Calculated properties

When ScOF (space group Fdd2, #43) is calculated with r2SCAN, the volume is 11.4 Å^3/atom. As measured, ScOF (P21/c) has a volume of 11.46 Å³/atom (diffraction).
We ran r2SCAN on LuPd2Si2 (space group I4/mmm) and found that its volume is 16.6 Å^3/atom.
When InBaSiH (space group R-3m, #166) is calculated with r2SCAN+rVV10, the volume is 24.1 Å^3/atom.
We ran r2SCAN on IrB3S3 (space group Cmc2_1, #36) and found that its volume is 12.2 Å^3/atom.
When Ti2AlC MAX phase (space group P63/mmc) is calculated with r2SCAN, the volume is 13.9 Å^3/atom.
When ZnCd4 (space group P-3m1, #164) is calculated with r2SCAN+rVV10, the volume is 19.9 Å^3/atom.
We ran r2SCAN on PdCs3H5 (space group P4/mbm, #127) and found that its volume is 23.3 Å^3/atom.
We ran r2SCAN+rVV10 on Mo2WS6 (space group Cmcm, #63) and found that its volume is 18.1 Å^3/atom.
When TiZrSb (space group I4/mmm, #139) is calculated with r2SCAN, the volume is 20.6 Å^3/atom.
We ran r2SCAN+rVV10 on Al2Tl2Sr (space group I4/mmm, #139) and found that its volume is 26.1 Å^3/atom.
When Li4BrCl3 (space group Pm-3m, #221) is calculated with r2SCAN, the volume is 17.7 Å^3/atom.
We ran r2SCAN on CdP2O6 (space group I-4, #82) and found that its volume is 14.6 Å^3/atom. Experimentally, CdP2O6 (C2/c) has a volume of 13.41 Å³/atom (296 K, diffraction).